Crystal & Space group & System & Functional & Remark & Result & expt. \\
\hline
Pt$_3$NiSi$_4$ & Pm, no. 6 & biaxially strained by -1% in the (001) plane & PET-OMAD-S (machine-learned potential) & - & total energy per atom referenced to zero strain 2.326 meV atom⁻¹; average in-plane stress (σ$_{xx}$ + σ$_{yy}$)/2 (tensile > 0) -2.726 GPa & - \\
GaBP$_2$ & R3m, no. 160 & (0001)-plane biaxial strain: +2%, cell clamped out of plane & WC & - & theoretical smallest direct gap 0.971 eV & - \\
SnTiC$_2$ & R-3m, no. 166 & at 3 GPa & PBE+SOC & - & mean density of states in a window of roughly ±0.2 eV centred on E$_F$ 0.200 states/eV per atom; average Fermi velocity 5.052 10⁵ m/s & - \\
Al2CS & P3m1 & on the lattice of Ga2CS & PBE0 & - & theoretical band gap E$_g$ 3.2 eV & - \\
YMnS$_3$ & Pm-3m, no. 221 & - & GGA-PBEsol & - & mean density of states in a window of roughly ±0.2 eV centred on E$_F$ 0.269 states/eV per atom; DOS spin polarization near E$_F$ -21.35 %; max. atomic spin moment m$_s$ 3.136 Bohr magnetons & - \\
LaYPt4Si4 & P4mm & - & LDA & doubtful: it includes the strain energy of another functional's geometry & ΔE$_f$ -1.1 eV per atom & - \\
MnPtGa & F-43m, no. 216 & - & GGA-PBEsol & not the ground state & volume 17 Å³/atom & MnPtGa (P63/mmc): volume = 15.08 Å³/atom (diffraction) \\
Hf$_3$Zr$_2$S$_{10}$ & - & two-dimensional (2D) nanosheet, uniaxially strained by +1.5% along a shortest lattice vector, transverse dimensions unchanged & r²SCAN & doubtful & m$_e$* 0.58 m_e & - \\
Li$_2$MnV$_3$O$_8$ & R3m, no. 160 & -1.5% strain applied along the [0001] axis & GGA-PBE & - & max. atomic spin moment m$_s$ 4.114 Bohr magnetons; total energy per atom referenced to zero strain 1.293 meV atom⁻¹; uniaxial stress σ (positive in tension) -2.390 GPa & - \\
Fe2CoPd & Cmmm & - & EAM (force field) & - & volume 13 Å³/atom & - \\
InGaP2 & P3m1 & - & GFN1-xTB (tight binding) & - & volume 24 Å³/atom & - \\
W$_3$MoO$_{12}$ & Pmm2, no. 25 & biaxially strained by +1.6% in the (001) plane & GGA-PBEsol & - & frequency of the lowest Γ-point optical mode (negative values denote imaginary frequencies) -293.7 1/cm & - \\
HfZrN2 & P-6m2 & -2% biaxial strain in the (0001) plane & PET-OMAD-S (machine-learned potential) & - & volume 11 Å³/atom & - \\
Al$_2$BAs$_3$ & P3m1, no. 156 & lattice parameters set to Ga$_2$BAs$_3$ values & CHGNet 0.3.0 (machine-learned potential) & - & bulk modulus K 68 GPa & - \\
Li$_2$ZnOSe & P4/mmm, no. 123 & +1.2% strain applied along the [100] axis & GGA-PBE & - & theoretical band gap E$_g$ 0.2 eV & - \\
Pt$_3$PdGe$_2$Si$_2$ & Pm, no. 6 & biaxially strained by +0.75% in the (010) plane & PET-MAD-S 1.6 (machine-learned potential) & - & total energy per atom referenced to zero strain 0.813 meV atom⁻¹; average in-plane stress (σ$_{xx}$ + σ$_{yy}$)/2 (tensile > 0) 1.176 GPa & - \\
gallium(III) antimonide & - & - & LDA & - & volume 28 Å³/atom & - \\
La$_2$Mn$_9$Ru$_5$ & I-42m, no. 121 & - & GGA-PBE & - & net magnetization 0.2 μB/atom & - \\
galena (lead monosulfide) & - & - & r²SCAN+SOC & - & volume 26 Å³/atom & volume = 26.06 Å³/atom (250 K, diffraction) \\
Ti4AlC2Sn & P-6m2 & +6.75% shear strain between [11-20] and [0001] & GGA-PBE & - & theoretical band gap E$_g$ 0.0 eV & - \\
Ga$_7$P$_4$As$_3$ & R3, no. 146 & - & GFN1-xTB (tight binding) & - & frequency of the lowest Γ-point optical mode (negative values denote imaginary frequencies) 74.33 1/cm & - \\
GdYBr6 & - & sheet, -1% biaxial strain in its plane & GGA-PBE & - & net magnetization 0.9 μB/atom & - \\
LiCoAl$_2$ & Fm-3m, no. 225 & - & PW91 & - & volume 13 Å³/atom & - \\
rock-salt silver monochloride & - & - & LAK & without LO-TO splitting & maximum zone-center phonon frequency (no LO-TO splitting) 100 1/cm & highest zone-centre phonon = 105 cm⁻¹ (290 K, far-infrared reflection) \\
EuSn$_3$ & P4/mmm, no. 123 & - & GGA-PBEsol & - & unit cell dimension a 4.684 angstrom; unit-cell parameter c 4.675 angstrom; crystal density 8.227 g/cm³; avg. NN distance r$_{NN}$ 3.309 angstrom & - \\
MgCdSn2O6 & R3 & +2% biaxial strain in the (0001) plane & rSCAN & - & m$_e$* 0.24 m_e & - \\
TiSi2O6 & C2 & - & PET-MAD-S 1.6 (machine-learned potential) & - & volume 14 Å³/atom & - \\
B1 sodium iodide & - & at 0.5 GPa & HSE06@PBE & - & theoretical smallest direct gap 4.658 eV & NaI (rock salt, Fm-3m) at ambient pressure: band gap = 5.9 eV (mostly low-temperature values) \\
BiSbSeTe$_2$ & R3m, no. 160 & biaxially strained by +2.4% in the (0001) plane & PBE0@PBE & doubtful: the step to a band edge, which was taken from another method's bands, may not hold here & theoretical band gap E$_g$ 0.3 eV & - \\
rutile germanium(IV) oxide & P4$_2$/mnm, no. 136 & -0.8% strain applied along the [100] axis & GGA-PBEsol & - & theoretical band gap E$_g$ 1.6 eV & unstrained GeO2 (rutile, P42/mnm): band gap = 4.68 eV (10 K, optical absorption) \\
K$_3$Cl$_2$I & P-6m2, no. 187 & at 8 GPa & LDA & - & relative change in volume ΔV/V$_0$ -20.45 % & - \\
tetragonal zircon bismuth vanadium tetraoxide & - & -1.2% strain applied along the [110] axis & LDA & - & hole effective mass m$_h$* harmonically averaged over directions 0.739 m_e; total energy per atom referenced to zero strain 0.167 meV atom⁻¹; uniaxial stress σ (positive in tension) -0.313 GPa & - \\